{"compound": "Ba2SbH", "space_group": "#166", "method": "PBE", "crystal density [g/cm3]": 4.69, "energy of cohesion [eV atom⁻¹]": 2.90}
{"compound": "MgGeO2(OH)2", "space_group": "P21/c", "system": "pH: 13", "method": "a Pourbaix diagram (r2SCAN+rVV10, with tabulated energies of ions and oxides)", "thermodynamic driving force for aqueous decomposition at pH 13 and a potential of 1.23 V [eV atom⁻¹]": 0.03, "fraction of atoms, not counting oxygen and hydrogen, that pass into solution or the gas phase at pH 13 and a potential of 1.23 V [%]": 50, "volume ratio of oxygen-containing solid products to the parent phase at pH 13 and 1.23 V": 0.6}
{"compound": "Be2OF2", "space_group": "#187", "method": "HSE06", "calculated electronic band gap [eV]": 9.77}
{"compound": "Fe(OH)3·H2O", "space_group": "#9", "method": "r2SCAN+U+rVV10", "crystal density [g/cm3]": 2.81, "energy above the convex hull of competing phases [meV/atom]": 46}
{"compound": "LiTcO(PO4)", "space_group": "Cmme", "method": "r2SCAN", "crystal density [g/cm3]": 4.24, "energy above the convex hull of competing phases [meV/atom]": 84, "energy of cohesion [eV atom⁻¹]": 5.26}
{"compound": "Ca2LaAl3Si3", "space_group": "#189", "method": "r2SCAN", "mean atomic volume [Å3/atom]": 22.6}
{"compound": "MnInI3", "space_group": "#188", "method": "r2SCAN+U+rVV10", "ΔE_f [eV atom⁻¹]": -0.64}
{"compound": "CaIBr (calcium bromide iodide)", "space_group": "#74", "method": "r2SCAN+rVV10", "mean atomic volume [Å3/atom]": 38.0}
{"compound": "tellurantimony (antimony telluride)", "method": "rev-vdW-DF2", "crystal density [g/cm3]": 6.35, "D(E_F) [per eV per atom]": 0.00, "lab value": "density 6.29 g/cm³ (solid at its melting point)"}
{"compound": "nitratine (sodium nitrate)", "method": "HSE06", "calculated lowest direct bandgap [eV]": 5.45}
{"compound": "MnMoCl6", "space_group": "C2", "method": "r2SCAN", "calculated lowest direct bandgap [eV]": 0.08}
{"compound": "CaEu3Cl4F4", "space_group": "#99", "method": "HSE06", "E_g (HSE06) [eV]": 3.21}
{"compound": "TaV3Fe2B4", "space_group": "#38", "method": "r2SCAN", "largest local moment [μB]": 2.11, "spontaneous magnetization [T]": 0.00, "absolute DOS spin polarization at E_F [%]": 0.0, "energy advantage of parallel spin alignment over the best alternative arrangement [meV per magnetic atom]": -47}
{"compound": "Sr3Si2As4", "space_group": "#15", "method": "PBE", "mean atomic volume [Å3/atom]": 27.5, "lab value": "volume 26.78 Å³/atom (diffraction)"}
{"compound": "TiCrBe2", "space_group": "#123", "system": "no spin", "method": "r2SCAN", "mean atomic volume [Å3/atom]": 11.0}
{"compound": "Sr3SiO3", "space_group": "I-42m", "method": "r2SCAN", "electronic contribution to the dielectric constant from r2SCAN": 5.80}
{"compound": "Gd3Au2In", "space_group": "#164", "method": "r2SCAN", "mean atomic volume [Å3/atom]": 24.7}
{"compound": "La2BeP4", "space_group": "#122", "method": "r2SCAN", "ΔE_f [eV atom⁻¹]": -1.03}
{"compound": "HoPd4Au3", "space_group": "#139", "method": "vdW-DF3-opt2", "mean atomic volume [Å3/atom]": 16.8}
{"compound": "MnFe2S4", "space_group": "#121", "method": "r2SCAN+rVV10", "mean atomic volume [Å3/atom]": 20.4}
{"compound": "ZrTi8", "space_group": "#191", "method": "r2SCAN", "crystal density [g/cm3]": 4.92, "energy above the convex hull of competing phases [meV/atom]": 19, "energy of cohesion [eV atom⁻¹]": 4.78, "D(E_F) [per eV per atom]": 0.78}
{"compound": "HfNi4Pt", "space_group": "#216", "method": "r2SCAN", "net magnetic moment μ [μ_B/atom]": 0.21}
{"compound": "IrO3 (iridium trioxide)", "space_group": "#167", "method": "r2SCAN", "calculated electronic band gap [eV]": 0.00}
{"compound": "Cu2Mn2GeS5", "space_group": "C2", "method": "r2SCAN", "crystal density [g/cm3]": 4.03, "energy above the convex hull of competing phases [meV/atom]": 19, "energy of cohesion [eV atom⁻¹]": 3.97}